Calculated properties

Crystal  Space group  Theory  Remark  Energy of formation [eV/atom]  expt.
HfSiO4  P4/mmm  GGA-PBEsol  -  -2.53  HfSiO4 (I41/amd): formation enthalpy = -2050 kJ/mol (powder, 298 K, drop solution calorimetry)
copper gallium oxide (CuGaO2)  #160  MACE-MPA-0 (machine-learned potential)  -  -1.19  -
KCNSe  #57  GGA-PBEsol  -  -0.29  -
CaTiO2S  #123  MACE-MPA-0 (machine-learned potential)  -  -2.55  -
Re3Pd5  Pmm2  MACE-MPA-0 (machine-learned potential)  -  0.02  -
lanthanum yttrium selenide (LaYSe3)  #156  LDA  -  -1.87  -
yttrium indium aluminum nitride (YInAl2N4)  #8  r²SCAN  -  -0.97  -
Li4Br3Cl  Pm-3m  PET-OMAD-S (machine-learned potential)  -  -1.70  -
K2Mn3Ge5O14  P-1  PBE+U  -  -2.11  -
PbZnSSe  #160  PET-OMat-S (machine-learned potential)  -  -0.56  -
ordered GeZr0.5Hf0.5O3  #123  LDA  -  -2.43  -
ordered LuGa0.5Al0.5O3  #187  MACE-MPA-0+D3(BJ) (machine-learned potential)  -  -3.29  -
intermetallic TiCo2  #194  GGA-PBEsol  -  -0.35  -
YHF2  #123  GGA-PBEsol  -  -2.84  -
Cd2SSe  R-3m  GGA-PBEsol  doubtful: it includes the strain energy of another functional's geometry  -0.48  -
Ta3Si5Ge8  #25  PW91  -  0.47  -